Calculated properties

DFT (PBEsol) run on orthorhombic ordered Sc0.5In0.25Al0.25N [Pmmm, #47], +1.5% biaxial strain in the (001) plane finished: hole mass (harmonic mean over directions) = 0.308 m_e, energy relative to the unstrained cell = 6.746 meV/atom, mean in-plane stress, positive in tension = 6.726 GPa
r2SCAN meta-GGA run on rock-salt CaS [Fm-3m, #225] (remark: without LO-TO splitting) finished: top optical phonon = 229 cm-1; vs lab value: highest zone-centre phonon = 229 cm⁻¹ (single crystal, infrared reflection)